La3AgAl3Ge2 (space group P31m), neutral aluminum self-interstitial, 27 atoms per supercell by HSE03 => D(E) averaged from about 0.4 eV below to about 0.4 eV above E_F 0.404 states/eV per atom
Ni3Si (space group Pm-3m), Na substituting for Si, 1 in 8 by PBEsol => a-axis lattice constant 3.482 Å, average bond length at the dopant site (12 nearest neighbors) 2.550 Å, relative change in volume per atom 1.809 %
MgCd2HgTe4, (11-20) film, about 9 Å thick, with Se for the outermost Te by LDA => electron affinity (EA) 4.66 eV
MoPt6Pd (space group P4/mmm), gallium substituting for platinum (next to 4 Pd and 8 Pt), site fraction 1/24 by r2SCAN+rVV10 => substitution energy -1.23 eV
In3Ga3S2Se4 (space group P3m1) by DD-RSH-CAM => calculated widest DOS gap near the Fermi level E_F 1.561 eV, calculated energy gap between occupied and unoccupied states 1.561 eV
MnFeB3 (space group Cmcm), (001) face, film thickness 5.9 Å by r2SCAN => magnetic moment per atom 0.84 μB per atom
IrPd3As8 (space group R-3) by HSE06 (remark: doubtful: it includes the strain energy of another functional's geometry) => formation energy from the elements -0.47 eV/atom
SrCaPb (space group Pnma) by r2SCAN => a-axis lattice constant 8.515 Å, unit-cell edge length b 5.209 Å, lattice constant c 9.665 Å; vs expt.: a = 8.509, b = 5.189, c = 9.74 Å (diffraction, on the paper's own axes)
Zr2TiNi (space group P4mm) by PBEsol => volume 17.5 Å³/atom
Ga3Al2As2Sb3 (space group I-4m2) by PBEsol+D3(BJ) (remark: doubtful: the gap is so narrow that the bands may be inverted) => directionally averaged hole effective mass (harmonic mean) 0.069 m_0
SrPtZn (space group P-6m2) by MACE-MPA-0 (machine-learned potential) => lowest Γ-point phonon frequency excluding acoustic modes (imaginary reported as negative) 78.63 cm^-1
HfTaAg (space group P4/nmm), (101) face, film thickness 12.8 Å by PBEsol => work function Φ 4.12 eV
Ga3NP2 (space group I-4m2), (100) surface, 3.6 Å film by PBEsol+D3 (remark: doubtful: it includes the strain energy of another functional's geometry) => surface energy γ 0.90 J m⁻²
InAlPAs (space group Pmm2), neutral As-on-Al antisite (next to 4 As), 32-atom cell, from the pure elements by PBEsol => formation enthalpy 2.20 eV
CoTeBr (space group Pmmn), neutral bromine antisite on the tellurium site, 24-atom cell, μ_i = μ_i(pure element) by r2SCAN+rVV10 (remark: doubtful) => formation enthalpy -0.35 eV
Hf2NiC (space group Cmcm), (110) surface, 9.8 Å film by PBEsol => surface energy γ 2.75 J m⁻²
ZrCo4Au (space group F-43m) by r2SCAN+rVV10 => D(E) averaged from about 0.4 eV below to about 0.4 eV above E_F 0.991 states/eV per atom, spin polarization around the Fermi energy -55.80 %, maximum site-projected spin moment 1.807 Bohr magnetons
MnCoPtZn (space group F-43m), gold substituting for cobalt, site fraction 1/8 by PBEsol => D(E) averaged from about 0.4 eV below to about 0.4 eV above E_F 0.588 states/eV per atom, spin polarization around the Fermi energy 23.23 %, maximum site-projected spin moment 3.248 Bohr magnetons
CaAu2AgAl2 (space group P-3m1), (11-20) surface, 6.6 Å film by HSE06 (remark: doubtful: it includes the strain energy of another functional's geometry) => surface energy γ 1.06 J m⁻²
Rb2KTlI4 (space group P2/m), neutral I vacancy (next to 1 K, 3 Rb and 2 Tl), 32-atom cell, from the pure elements by r2SCAN => formation enthalpy 3.56 eV
Mg4PdAl (space group I422), (100) face, film thickness 6.7 Å by HSE06 (remark: doubtful) => D(E) averaged from about 0.2 eV below to about 0.2 eV above E_F 0.328 states/eV per atom
K2RuBr6 (space group C2/m), (110) face, film thickness 11.7 Å by vdW-DF => D(E) averaged from about 0.2 eV below to about 0.2 eV above E_F 0.716 states/eV per atom, spin polarization around the Fermi energy -99.98 %, maximum site-projected spin moment 1.349 Bohr magnetons
CaMgScIn (space group F-43m), hafnium substituting for scandium, site fraction 1/8 by r2SCAN+rVV10 => D(E) averaged from about 0.4 eV below to about 0.4 eV above E_F 0.622 states/eV per atom
Pd2AuZn (space group P4/mmm), copper substituting for gold, site fraction 1/8 by SG4 => D(E) averaged from about 0.4 eV below to about 0.4 eV above E_F 0.289 states/eV per atom